At the DFT-r2SCAN level, NiCuAl2 (P2/m) shows a density of states within about 0.2 eV of the Fermi level of 0.339 states/eV per atom and a mean Fermi velocity of 7.100 10⁵ m/s.

According to DFT-PBEsol, TaAl (Cmmm) has a density of states within about 0.2 eV of the Fermi level of 0.362 states/eV per atom.

According to DFT-PBEsol, SnSi2Ge3 (P3m1) (+2.4% uniaxial strain along [1-100]) has a density of states within about 0.2 eV of the Fermi level of 0.050 states/eV per atom, an energy relative to the unstrained cell of 4.465 meV/atom and a uniaxial stress, positive in tension of 2.576 GPa.

At the DFT-PBE level, CsCl-type MgAg shows a density of states within about 0.2 eV of the Fermi level of 0.294 states/eV per atom and a mean Fermi velocity of 12.80 10⁵ m/s.

At the DFT-PBE level, SbGa2BN4 (Cm) (external pressure of 5 GPa) shows a density of states within about 0.2 eV of the Fermi level of 0.094 states/eV per atom.

At the DFT-PBE level, AgCu3Ni2Sn2 (Amm2) ((010) in-plane biaxial strain of -1.5%) shows a density of states within about 0.2 eV of the Fermi level of 0.457 states/eV per atom, an energy relative to the unstrained cell of 3.194 meV/atom and a mean in-plane stress, positive in tension of -2.022 GPa.

According to DFT-PBE, hafnium ditelluride (P-3m1) has a density of states within about 0.2 eV of the Fermi level of 0.290 states/eV per atom and a mean Fermi velocity of 5.094 10⁵ m/s.

At the DFT-PBE level, TiMo6Al (Pm-3) (under uniaxial strain of +3% in the [111] direction, other dimensions fixed) shows a density of states within about 0.2 eV of the Fermi level of 0.746 states/eV per atom, an energy relative to the unstrained cell of 12.43 meV/atom and a uniaxial stress, positive in tension of 8.665 GPa.

At the DFT-PBEsol level, hcp titanium shows a density of states within about 0.2 eV of the Fermi level of 1.068 states/eV per atom, a mean Fermi velocity of 2.742 10⁵ m/s, a Drude plasma energy (mean over directions) of 3.948 eV, a Drude plasma energy (in the basal plane) of 3.913 eV, a Drude plasma energy (along c) of 4.017 eV and a resistivity times mean free path, ρλ (mean over directions) of 11.36 10⁻¹⁶ Ω m². In experiments on Ti (P63/mmc), the plasma energy is 2.52 eV (Drude fit by eye to infrared optical constants).

According to rev-vdW-DF2, Co2PCl (R3m) has a density of states within about 0.2 eV of the Fermi level of 0.488 states/eV per atom, a mean Fermi velocity of 2.410 10⁵ m/s, a spin polarisation near the Fermi level of -13.09 % and a largest spin moment on one atom of 1.561 μB.

According to DFT-r2SCAN, TiPtSi4 (Amm2) (using the TiNiSi4 cell parameters) has a density of states within about 0.2 eV of the Fermi level of 0.500 states/eV per atom.

According to DFT-r2SCAN, Ti2TaNbRu4 (P4/mmm) has a density of states within about 0.2 eV of the Fermi level of 0.651 states/eV per atom.

According to DFT-r2SCAN, ordered W0.5Mo0.5Ru3 (P-6m2) (under uniaxial strain of -2.25% in the [1-100] direction) has a density of states within about 0.2 eV of the Fermi level of 0.983 states/eV per atom.

At the DFT (LDA) level, WMo2 (P-3m1) (+1% biaxial strain in the (0001) plane, other dimensions held) shows a density of states within about 0.2 eV of the Fermi level of 0.579 states/eV per atom, a mean Fermi velocity of 7.455 10⁵ m/s, an energy relative to the unstrained cell of 6.011 meV/atom and a mean in-plane stress, positive in tension of 6.496 GPa.

According to LAK, TaNb2C3 (P-3m1) has a density of states within about 0.2 eV of the Fermi level of 0.322 states/eV per atom.

At the SCAN level, AuSbPCl (P3m1) shows a density of states within about 0.2 eV of the Fermi level of 0.343 states/eV per atom.

At the DFT-PBEsol level, Pt4SiGe3 (Pm) (+2% biaxial strain in the (001) plane) shows a density of states within about 0.2 eV of the Fermi level of 0.249 states/eV per atom, an energy relative to the unstrained cell of 8.877 meV/atom and a mean in-plane stress, positive in tension of 4.435 GPa.

According to LAK, MnFeCo (I4mm) has a density of states within about 0.2 eV of the Fermi level of 0.499 states/eV per atom, a mean Fermi velocity of 3.999 10⁵ m/s, a spin polarisation near the Fermi level of -24.22 % and a largest spin moment on one atom of 3.171 μB.

At the DFT-PBEsol level, SrCuZnGe2 (I-4m2) shows a density of states within about 0.2 eV of the Fermi level of 0.233 states/eV per atom.

At the DFT-PBE level, L12 TiZn3 (Pm-3m) shows a density of states within about 0.2 eV of the Fermi level of 0.803 states/eV per atom and a mean Fermi velocity of 3.567 10⁵ m/s.

According to LAK, VTi3Si2Ge2 (Pm) ((010) in-plane biaxial strain of -1.2%) has a density of states within about 0.2 eV of the Fermi level of 0.467 states/eV per atom.

According to DFT (LDA), SrNbO3 (P4/mbm) has a density of states within about 0.2 eV of the Fermi level of 0.246 states/eV per atom.

At the DFT-r2SCAN level, a sheet of YCBr shows a density of states within about 0.2 eV of the Fermi level of 0.259 states/eV per atom.

According to DFT-r2SCAN, Al4NPSb2 (R3m) (at 2 GPa) has a density of states within about 0.2 eV of the Fermi level of 0.100 states/eV per atom.